First-principles data

WC run on Mn4TaTi (F-43m) finished: net magnetic moment μ = 0.47 μB/atom
HSE06 run on AsO8PSr2Zn (R3m) finished: computed minimum direct energy gap = 4.148 eV, median energy of optical excitations = 12.36 eV
HSE06+D3(BJ) run on Hf2NbSnS8 (P2/m), +2% uniaxial strain along [001], other dimensions held finished: mean density of states in a window of roughly ±0.4 eV centred on E_F = 0.182 states/eV per atom, ΔE vs. the undeformed cell = 3.738 meV atom⁻¹, uniaxial stress (+ tensile, − compressive) = 2.818 GPa
r2SCAN run on Cu3Ni (Pmm2), at the lattice parameters of AuCu3 finished: mean density of states in a window of roughly ±0.2 eV centred on E_F = 0.598 states/eV per atom, average v_F = 4.271 10⁵ m/s
PBEsol run on AuGa3Ge2Sc3 (P-62m), at the lattice parameters of Sc3NiGa3Ge2 finished: bulk modulus B = 130 GPa
r2SCAN-L run on δ-NW, uniaxially strained by +1.5% along [0001] finished: mean density of states in a window of roughly ±0.2 eV centred on E_F = 0.548 states/eV per atom, average v_F = 6.785 10⁵ m/s, ΔE vs. the undeformed cell = 2.599 meV atom⁻¹, uniaxial stress (+ tensile, − compressive) = 6.995 GPa
r2SCAN run on ordered Mg0.25Cd0.75S0.25Se0.75 (P3m1) finished: CBM effective mass = 0.15 m_0
HSE06 run on MnNb2O6 (P42/mnm) finished: highest spin moment of any atom = 4.384 μB
r2SCAN run on PdTe2 (P-3m1), -3% biaxial strain in the (10-10) plane finished: mean density of states in a window of roughly ±0.2 eV centred on E_F = 0.457 states/eV per atom, average v_F = 6.861 10⁵ m/s, ⟨σ_∥⟩ (tension positive) = -2.768 GPa
r2SCAN run on CMn4 (Pm-3m) finished: mean atomic volume = 12.2 A^3/atom
r2SCAN run on anticotunnite Li2O, uniaxially strained by +0.75% along [001] (remark: doubtful: the differences between the cells may be largely numerical noise or rounding) finished: CBM effective mass = 0.83 m_0
ωB97X run on AlGaN2 (P3m1) (remark: doubtful: it includes the strain energy of another functional's geometry) finished: relative energy E_rel (reference: P-3m1 ordering) = 1.874 meV atom⁻¹
PBEsol run on NiPtAgCuRu4 (Pmm2) finished: computed band-gap energy = 0.00 eV
EAM (force field) run on CoNi12Pt3 (P4/mmm) finished: mean atomic volume = 11.3 A^3/atom
r2SCAN run on CdSe (P3121) (remark: doubtful) finished: mean atomic volume = 25.5 A^3/atom [measured: CdSe (P63mc): volume = 28.05 Å³/atom (diffraction)]
r2SCAN run on MgZnZr (P4/nmm) finished: mean density of states in a window of roughly ±0.2 eV centred on E_F = 0.523 states/eV per atom, modulus of elasticity (Hill average) = 112.6 GPa, c11 = 132.6 GPa, c12 = 31.40 GPa, c13 = 52.16 GPa, c33 = 96.53 GPa
mBEEF run on Fe4Mn4Pd (I4/mmm) finished: net magnetic moment μ = 3.06 μB/atom
HSE06 run on ordered MgSi0.25Ge0.75P0.5As1.5 (P1), uniaxially strained by -1.5% along [001] finished: computed minimum direct energy gap = 1.977 eV
rev-vdW-DF2 run on ordered W0.25Mo0.75Se2 (P-6m2), (0001)-plane biaxial strain: -3% finished: harmonic average of the effective mass of holes over crystal directions = 0.743 m_0, ΔE vs. the undeformed cell = 26.92 meV atom⁻¹, ⟨σ_∥⟩ (tension positive) = -7.242 GPa
r2SCAN run on Ag3AuS2 (R32) finished: mean atomic volume = 23.7 A^3/atom [measured: Ag3AuS2 (P4132): volume = 19.13 Å³/atom (diffraction)]
PBEsol run on Au3CuIn3Pt3 (P3m1) finished: mean atomic volume = 18.5 A^3/atom
SG4 run on CuPt5Si (P4/mmm), at the lattice parameters of Pt5AgSi finished: bulk modulus B = 198 GPa
PBEsol run on Ca8Cu (Fm-3m) (remark: without LO-TO splitting) finished: top zone-centre optical mode = 193 cm⁻¹
vdW-DF-cx run on NbNi6Si (P4/mmm) finished: mean density of states in a window of roughly ±0.2 eV centred on E_F = 0.595 states/eV per atom
r2SCAN run on Li3AgCl4 (R3m) finished: mean atomic volume = 21.6 A^3/atom
vdW-DF2 run on PtSe8Sn2Ti (P2/m) finished: formation energy from the elements = -0.45 eV per atom
r2SCAN run on Sn2Pb3Si3 (Amm2), +1.5% biaxial strain in the (001) plane finished: mean atomic volume = 31.7 A^3/atom
HSE06+D3(BJ) run on Te (C2/c) finished: computed minimum direct energy gap = 0.650 eV [measured: Te (trigonal, P3121): band gap = 0.32 eV (quoted from earlier literature)]
r2SCAN run on Y2Ga2Ti2N (I4/mmm) finished: ρ = 4.571 g cm⁻³, mean nearest-neighbour distance = 2.233 Å, lattice parameter a = 4.871 Å, c lattice constant = 13.07 Å, ⟨d_NN⟩ (Ti site, 9-fold coordination) = 2.994 Å
LDA run on ordered Sn0.5Ge0.5S0.5Te0.5 (Pm), uniaxially strained by -1.5% along [010] finished: computed minimum direct energy gap = 0.672 eV
MACE-MPA-0 (machine-learned potential) run on GeMgS3 (Pnma) finished: frequency of the lowest Γ-point optical mode (negative values denote imaginary frequencies) = -79.10 cm⁻¹
MS1 run on Mg2Ni9Sc (R-3m) (remark: doubtful: it includes the strain energy of another functional's geometry) finished: formation energy from the elements = -0.23 eV per atom